compound & theory & shear modulus (Hill average) [GPa] & Young's modulus (Hill average) [GPa] & elastic constant C11 [GPa] & elastic constant C12 [GPa] & elastic constant C44 [GPa] & lab value \\
\hline
sphalerite zinc telluride & DFT (PBE) & 22.21 & 56.90 & 62.79 & 33.53 & 29.38 & shear modulus = 23.4 GPa, Young's modulus = 61 GPa (literature aggregate value), C11 = 71.3 GPa (cubic), C12 = 40.78 GPa (cubic, single crystal, 298 K, constant E), C44 = 31.2 GPa (cubic) \\